Simulation summary

AlCdPd2Sr [No. 119], at the lattice parameters of SrPd2GaAl; PBEsol; electronic DOS in a window of about ±0.2 eV centered on the Fermi energy: 0.433 states/eV per atom; Voigt–Reuss–Hill shear modulus: 21.33 GPa; VRH-averaged elastic modulus E: 59.94 GPa; single-crystal elastic constant C11: 125.3 GPa; single-crystal elastic constant C12: 77.86 GPa; single-crystal elastic constant C13: 108.2 GPa
In2Ti5 [No. 12]; PET-OMat-S (machine-learned potential); cell volume per atom: 18.4 Å³ per atom
orthorhombic tridymite (silicon dioxide) [No. 20]; PET-OMat-S (machine-learned potential); cell volume per atom: 15.6 Å³ per atom; vs experiment: volume 15.08 Å³/atom (diffraction)
AgTa3 [No. 223]; PBEsol; Poisson's ratio from the Hill-averaged bulk and shear moduli: 0.361; longitudinal sound velocity vl (polycrystalline): 4.259 km s⁻¹; aggregate shear-wave velocity VS: 1.984 km s⁻¹; elastic Debye temperature θD: 256.8 K